Simulation summary

Task: estimate the MS2 result for Re2P (space group No. 62).
Answer: ΔE_f -0.3 eV/atom

Task: estimate the r2SCAN+rVV10, corrected for spin-orbit coupling result for Ba2HgS5 (space group No. 62).
Answer: ΔE_f -1.4 eV/atom

Task: estimate the HSE06 result for NaBaP3O9 (space group No. 19).
Answer: ΔE_f -2.5 eV/atom

In experiments on TiNi (Pm-3m), the formation enthalpy is -0.345 eV/atom (CsCl type, 298 K).
Task: estimate the BLYP result for B2 TiNi (space group Pm-3m).
Answer: ΔE_f -0.4 eV/atom

Experimentally, CrSi (P213) has a formation enthalpy of -0.276 eV/atom (298 K, Knudsen effusion mass spectrometry).
Q: What does MACE-MPA-0 (a learned potential that was trained on PBE), at its own relaxed structure and not DFT's give for chromium monosilicide (space group No. 198)?
A: The ΔE_f is -0.3 eV/atom.

As measured, CaSe (Fm-3m) has a formation enthalpy of -88 kcal/mol (298 K).
Q: What does BEEF-vdW give for rock-salt calcium selenide?
A: The ΔE_f is -2.1 eV/atom.

Q: What does PBE+D3 give for BaMn2Sb2 (space group No. 139) (remark: D3 may have made this false)?
A: The ΔE_f is -0.5 eV/atom.

Q: What does r2SCAN give for BaPd(IO3)4 (space group No. 1)?
A: The ΔE_f is -0.8 eV/atom.

Task: estimate the PBEsol result for RhSn2 (space group No. 140).
Answer: ΔE_f -0.4 eV/atom

Task: estimate the HSE06, corrected for spin-orbit coupling result for Pb4(BO3)2(SO4) (space group No. 14).
Answer: ΔE_f -1.6 eV/atom

In the lab, K2B4O7 (phase not stated) shows a formation enthalpy of -796.9 kcal/mol (polycrystal, 298 K, solution calorimetry).
Task: estimate the rVV10 result for potassium tetraborate (space group No. 2).
Answer: ΔE_f -2.5 eV/atom

Experiment gives Mg2Ge (Fm-3m) a formation enthalpy of -27.53 kcal/mol (298 K).
Task: estimate the revTPSS result for cubic magnesium germanide.
Answer: ΔE_f -0.3 eV/atom

Measurements on NbMn2 (P63/mmc) find a formation enthalpy of -45.04 kJ/mol, or -0.1556 eV/atom (C14 Laves, MgZn2-type, 298 K, drop isoperibolic calorimetry in Ni bath).
Q: What does r2SCAN give for NbMn2 (space group P63/mmc)?
A: The ΔE_f is -0.1 eV/atom.

In experiments on NiS2 (Pa-3), the formation enthalpy is -130 kJ/mol.
Task: estimate the BLYP result for cubic nickel disulfide.
Answer: ΔE_f -0.2 eV/atom

Experiment gives ZrAl3 (I4/mmm) a formation enthalpy of -206.4 kJ/mol (D023 tetragonal (tI16), 298 K, solution calorimetry in liquid Al).
Task: estimate the B3LYP result for D023 ZrAl3 (space group I4/mmm).
Answer: ΔE_f -0.6 eV/atom

In experiments on K2WO4 (C2/m), the formation enthalpy is -1510.3 kJ/mol, or -2.2362 eV/atom.
Q: What does rVV10 give for potassium tungstate (space group No. 12)?
A: The ΔE_f is -2.4 eV/atom.

In the lab, Y5Sn3 (P63/mcm) shows a formation enthalpy of -582.4 kJ/mol (calorimetry).
Task: estimate the r2SCAN result for Y5Sn3 (space group No. 193).
Answer: ΔE_f -0.9 eV/atom

Task: estimate the BEEF-vdW result for calcite-type vanadium borate.
Answer: ΔE_f -2.3 eV/atom

Experimentally, NiGa (Pm-3m) has a formation enthalpy of -89.81 kJ/mol (powder, 298 K, direct synthesis calorimetry).
Q: What does BLYP give for beta-NiGa?
A: The ΔE_f is -0.2 eV/atom.

Task: estimate the HSEsol result for CsOs2O6 (space group Fd-3m).
Answer: ΔE_f -1.2 eV/atom

Q: What does optB88-vdW give for Cs2Hg6S7 (space group No. 102)?
A: The ΔE_f is -0.5 eV/atom.

Experiment gives BeAl2O4 (Pnma) a formation enthalpy of -2300.8 kJ/mol (chrysoberyl, 298.15 K).
Q: What does PBE0 give for olivine-type beryllium aluminate?
A: The ΔE_f is -3.1 eV/atom.

As measured, KH3Se2O6 (Pbcn) has a formation enthalpy of -1329.1 kJ/mol (polycrystal, 298.15 K, solution calorimetry).
Q: What does SCAN give for KH3Se2O6 (space group Pbcn)?
A: The ΔE_f is -1.1 eV/atom.

In experiments on CdSiP2 (I-42d), the formation enthalpy is -108.8 kJ/mol.
Q: What does MS2 give for CdSiP2 (space group I-42d)?
A: The ΔE_f is -0.2 eV/atom.

Experiment gives HgSe (F-43m) a formation enthalpy of -46 kJ/mol (298 K, thermochemical tables).
Task: estimate the MACE-MPA-0 (a learned potential that was trained on PBE), at its own relaxed structure and not DFT's result for zinc-blende mercury selenide.
Answer: ΔE_f -0.2 eV/atom

Task: estimate the PBEsol result for scandium aluminate perovskite.
Answer: ΔE_f -3.4 eV/atom

In experiments on Pt5Se4 (P21/c), the formation enthalpy is -265.4 kJ/mol (298 K).
Task: estimate the vdW-DF-cx result for Pt5Se4 (space group P21/c).
Answer: ΔE_f -0.3 eV/atom

Q: What does LDA give for A15 Cr3Ir?
A: The ΔE_f is -0.1 eV/atom.

Experimentally, Ni2MnSn (Fm-3m) has a formation enthalpy of -118.8 kJ/mol (298 K, direct reaction calorimetry).
Q: What does RPBE give for Heusler Ni2MnSn?
A: The ΔE_f is -0.2 eV/atom.

Q: What does r2SCAN give for K3B6O10Br (space group No. 160)?
A: The ΔE_f is -2.5 eV/atom.

Task: estimate the rVV10 result for orthorhombic calcium stannate.
Answer: ΔE_f -2.4 eV/atom

When MnTe2 (Pa-3) is measured, the formation enthalpy is -124.7 kJ/mol, or -0.4308 eV/atom (powder, 298 K, EMF with liquid electrolyte).
Q: What does r2SCAN+rVV10 give for pyrite-type MnTe2 (space group Pa-3)?
A: The ΔE_f is -0.4 eV/atom.